First-principles data

HSE06 hybrid DFT predicts that VLiNaKS₄ (I4̄, #82) has a calculated min. direct gap of 2.413 eV.
GW (G₀W₀@PBEsol) predicts that V4Co4SiGe3 (P-43m) (at 8 GPa) has a calculated min. direct gap of 1.386 eV.
HSE06 hybrid DFT predicts that SnZnCu₂Se₃Te (Cm, #8) (+2.4% biaxial strain in the (001) plane, other dimensions held) (remark: doubtful) has a calculated min. direct gap of 0.487 eV.
AM05 gives the potassium lithium titanium selenide K₂Li₂TiSe₄ (C222, #21) (+1.5% shear strain between [100] and [001]) a calculated min. direct gap of 1.761 eV.
HSE06 hybrid DFT predicts that the indium aluminum sulfide InAlS₂ (C2/c, #15) has a calculated min. direct gap of 1.623 eV.
TASK predicts that half-Heusler ScPtSb (F-43m) (-2% biaxial strain in the (110) plane) has a calculated min. direct gap of 1.274 eV.
HSEsol gives CuNa₄KO₂Se (P4/mmm, #123) (-1.5% uniaxial strain along [001]) a calculated min. direct gap of 2.907 eV.
RS-DDH gives the potassium cadmium tin sulfide K₂CdSnS₄ (C2, #5) (-0.8% uniaxial strain along [010]) a calculated min. direct gap of 3.560 eV.
HSE06 hybrid DFT predicts that CaAu2SiSTe3 (Cm) has a calculated min. direct gap of 1.282 eV.
r2SCAN+rVV10 gives Ge₂SeTe (R3m, #160) (+3% uniaxial strain along [1-100]) a calculated min. direct gap of 1.186 eV.
r2SCAN+D3(BJ)-ATM gives Rb₂SeCl₄IBr (I4mm, #107) (+2.4% biaxial strain in the (110) plane, other dimensions held) a calculated min. direct gap of 2.344 eV.
r2SCAN0 predicts that the gallium aluminum phosphide Ga₄AlP₅ (Imm2, #44) (on the lattice of Ga4AlAs5) has a calculated min. direct gap of 2.872 eV.
r2SCAN+D3(BJ) predicts that α-elemental nitrogen (Pa3̄, #205) has a calculated min. direct gap of 8.119 eV. When N2 (Pa-3) is measured, the optical gap is 8.5 eV (film, 6 K, VUV absorption).
DD-RSH-CAM gives LiZrPdIn (F-43m) (on the lattice of LiTiPdIn) a calculated min. direct gap of 1.221 eV.
r2SCAN0 predicts that 3R-molybdenum(IV) selenide (R3m, #160) has a calculated min. direct gap of 2.658 eV. When MoSe2 (P63/mmc) is measured, the smallest direct gap is 1.55 eV (single crystal, 300 K, A exciton transition energy, exciton binding not added, piezoreflectance).
HSE06 hybrid DFT gives Mg3ZnS4 (R-3m) (on the lattice of Mg3ZnSe4) a calculated min. direct gap of 2.828 eV.